Hf₂PtNiSn₂ in R3m was studied in GW (G0W0 from PBE), where its calculated direct gap Eg,dir equals 1.430 eV.

Within HSE06@PBE, yttrium orthoaluminate in I4/mcm (at 2 GPa) is found to have a calculated direct gap Eg,dir of 5.568 eV.

Within GLLB-SC, indium(I) bromide in Cmcm is found to have a calculated direct gap Eg,dir of 2.216 eV. Experimentally, it has a smallest direct gap of 2.33 eV (2 K, polarised reflection).

TiSF₂ in P4/mmm was studied in r2SCAN meta-GGA, where its calculated direct gap Eg,dir equals 0.343 eV.

B2AsP in R3m was studied in HSE06 hybrid DFT, where its calculated direct gap Eg,dir equals 3.538 eV.

ordered Mg₀.₂₅Cd₀.₅Zn₀.₂₅S in P3m1 (-2.4% uniaxial strain along [11-20]) was studied in HSE06@PBE, where its calculated direct gap Eg,dir equals 2.558 eV.

Within PBE0@PBE, wurtzite zinc telluride is found to have a calculated direct gap Eg,dir of 2.609 eV. In experiments on ZnTe (P63mc), the band gap is 2.3 eV (nanostructure, micro-photoluminescence of single nanowires at room temperature).

Within r2SCAN meta-GGA, CaMg₂Bi₂ in P3̄m1 is found to have a calculated direct gap Eg,dir of 1.072 eV.

Within GGA-PBEsol, rhombohedral lanthanum gallate in R3̄c (-1.5% biaxial strain in the (0001) plane) is found to have a calculated direct gap Eg,dir of 4.174 eV. In experiments on unstrained LaGaO3 (orthorhombic perovskite, Pnma), the band gap is 4.4 eV.

Within GGA-PBE, Y₃In₅N₈ in Cmm2 (-2.4% biaxial strain in the (001) plane) is found to have a calculated direct gap Eg,dir of 1.464 eV.

Within GLLB-SC, ordered Cd₀.₇₅Zn₀.₂₅S₀.₂₅Se₀.₇₅ in Cm is found to have a calculated direct gap Eg,dir of 1.584 eV.

ordered Mg₀.₂₅Zn₀.₇₅S in P3m1 (+1.5% biaxial strain in the (0001) plane) was studied in r2SCAN+D3(BJ), where its calculated direct gap Eg,dir equals 2.847 eV. Experiment gives Mg0.25Zn0.75S (alloy, P63mc) a band gap of 3.95 eV (film, 300 K, optical transmission).

Within BLYP, CuScF₂Cl₂ in P4mm (remark: doubtful: the gap is so narrow that the bands may be crossed or inverted) is found to have a calculated direct gap Eg,dir of 0.623 eV.

Within WC, ordered ScGa₀.₅Al₀.₅S₃ in R3 (+1% uniaxial strain along [0001]) is found to have a calculated direct gap Eg,dir of 1.825 eV.

Within DFT-LDA, rutile titania (+2% uniaxial strain along [001]) is found to have a calculated direct gap Eg,dir of 1.712 eV. Measurements on unstrained TiO2 (rutile, P42/mnm) find a smallest direct gap of 3.2 eV.

h-boron nitride (-3% uniaxial strain along [1-100]) was studied in HSE06@PBE, where its calculated direct gap Eg,dir equals 4.893 eV. Measurements on BN (hexagonal (h-BN), P63/mmc) find a smallest direct gap of 6.4 eV (film, 300 K, photocurrent spectroscopy).